We ran DFT-HSE06 on Ir2CoNiAl4 [#99] and found that its lowest Γ-point phonon frequency excluding acoustic modes (imaginary reported as negative) is 89.55 cm-1.

We ran DFT (LDA) on Hf2AlO [#194] and found that its calculated band-gap energy is 0.00 eV.

When Mo2PtCo5 [#38] is calculated with DFT-PBEsol, the total magnetic moment per atom is 0.17 μB/atom.

We ran DFT-HSE06 on AgFe2SbTe4 [I-42m] (remark: not the ground state) and found that its E_f is -0.15 eV atom⁻¹.

We ran r2SCAN+rVV10 on TiB [#62] (uniaxial strain ∥ [100]: +3%) and found that its mean density of states in a window of roughly ±0.2 eV centred on EF is 0.456 states/eV per atom, its elastic strain energy is 11.53 meV per atom and its σ (uniaxial, tension positive) is 11.60 GPa.

When SbGaO3 [#221] is calculated with MACE-MPA-0 (machine-learned potential), the cell volume per atom is 11.8 Å³ per atom.

When Na2HgSnCl6 [#146] is calculated with DFT-PBEsol, the bulk modulus is 28 GPa.

We ran r2SCAN+D3(BJ) on ordered AlTe0.5Se0.5 [#187] and found that its cell volume per atom is 28.0 Å³ per atom.

We ran DFT-PBEsol on ZnIn2PbAs4 [#121] and found that its E_f is -0.09 eV atom⁻¹.

We ran DFT (LDA) on SiS2 [P42/nmc] (on the lattice of GeS2) (remark: doubtful: a control may not isolate what it is meant to, or may not be quite as described) and found that its Voigt–Reuss–Hill shear modulus is 24.12 GPa, its aggregate Young's modulus Y (VRH) is 58.60 GPa, its elastic modulus C11 is 158.7 GPa, its elastic modulus C12 is -10.38 GPa, its elastic modulus C13 is 12.39 GPa and its elastic modulus C44 is 15.20 GPa.

When NaAg2TlSe2 [#164] is calculated with DFT-r2SCAN (remark: doubtful: the gap is so narrow that the bands may be inverted), the direction-averaged hole mass mh (harmonic mean) is 0.613 mₑ.

We ran DFT-HSE06 on Li6PO5I [F-43m] (+1% biaxial strain in the (001) plane) and found that its calculated band-gap energy is 6.80 eV.

We ran DFT (LDA) on CaCoPtSi2 [#119] and found that its total magnetic moment per atom is 0.08 μB/atom.

As measured, PdSi (Pnma) has a volume of 14.65 Å³/atom (diffraction). We ran optB88-vdW on PdSi [#221] and found that its cell volume per atom is 14.8 Å³ per atom.

Experiment gives NpSb (Fm-3m) an ordered moment of 2.5 μB (polycrystal, for Np). When NpSb [P4/mmm] is calculated with DFT-PBEsol, the elastic modulus C12 is 79.23 GPa, the elastic modulus C13 is 57.32 GPa, the elastic modulus C33 is 124.8 GPa, the elastic modulus C44 is 29.65 GPa, the largest local spin magnetic moment μ_spin is 4.101 Bohr magnetons and the polycrystalline Poisson's ratio ν (Hill average) is 0.313.

We ran optB88-vdW on C2H2Cl4 [#14] and found that its calculated band-gap energy is 5.32 eV.

We ran DFT-PBEsol on Sc6Zn6SnPb2 [#12] and found that its cell volume per atom is 19.1 Å³ per atom.

We ran r2SCAN+D3(BJ) on Ga4Al2P3As3 [#6] (+3.6% uniaxial deformation along [100], cell otherwise fixed) and found that its direction-averaged hole mass mh (harmonic mean) is 0.200 mₑ.

We ran rSCAN on TiRh4Al5 [#123] (remark: doubtful: it includes the strain energy of another functional's geometry) and found that its E_f is -1.01 eV atom⁻¹.

We ran DSH on GaBN2 [#156] (+2% biaxial strain in (0001), no Poisson relaxation) and found that its calculated Eg^dir is 5.094 eV.

When Po3Sb2 [#166] is calculated with N12 (remark: doubtful: it includes the strain energy of another functional's geometry), the E_f is -0.04 eV atom⁻¹.

When TiNi2Ga [#123] is calculated with DFT (LDA), the lowest Γ-point phonon frequency excluding acoustic modes (imaginary reported as negative) is 147.9 cm-1.

When C6H12O6Re2S2 (P-1) at ambient pressure is measured, the volume is 11.32 Å³/atom (173 K, diffraction). When C6H12O6Re2S2 [#2] (P = 2 GPa) is calculated with DFT (LDA), the cell volume per atom is 9.4 Å³ per atom.

We ran r2SCAN+D3(BJ) on La2PbI2 [#166] (+1% (001) biaxial strain) and found that its calculated band-gap energy is 0.56 eV.

When Cd3MnS3Se [#123] is calculated with DFT-PBEsol (remark: not the ground state), the total magnetic moment per atom is 0.61 μB/atom.

When K2PtF6 [#164] is calculated with DFT-PBEsol (remark: without LO-TO splitting), the ω_max(Γ) is 586 cm-1.

When Co6CuNi5 [#71] is calculated with DFT-PBEsol (remark: doubtful: the average over energy may be far from the value at the Fermi level itself, and can even change the other way), the mean density of states in a window of roughly ±0.4 eV centred on EF is 1.199 states/eV per atom.

We ran DFT-HSE06 on Fe3Pt2Ni [#12] (P = 3 GPa) and found that its cell volume per atom is 13.4 Å³ per atom.

We ran r2SCAN+rVV10 on Co5CuAl4 [#123] (P = 5 GPa) and found that its total magnetic moment per atom is 0.15 μB/atom.

When CsCuBr2I [#139] (at the lattice parameters of CsAgBr2I) is calculated with GAM, the calculated band-gap energy is 0.28 eV.

We ran PBEsol+DMFT on TiFe3Al2 [#123] (-3.6% (001) biaxial strain) and found that its calculated band-gap energy is 0.00 eV.

When Cs2BiSbO4 [C2] is calculated with r2SCAN+D3(BJ), the mean electronic dielectric constant ε∞ is 3.519 and the polarization-averaged long-wavelength refractive index is 1.876.